Computed values

According to PET-OMat-S (machine-learned potential), Ta₂O₅ [Pmmn] (-0.5% biaxial strain in the (100) plane) has an average volume per atom of 14.0 Å³ per atom. In the lab, unstrained Ta2O5 (Pmmm) shows a volume of 12.73 Å³/atom (diffraction).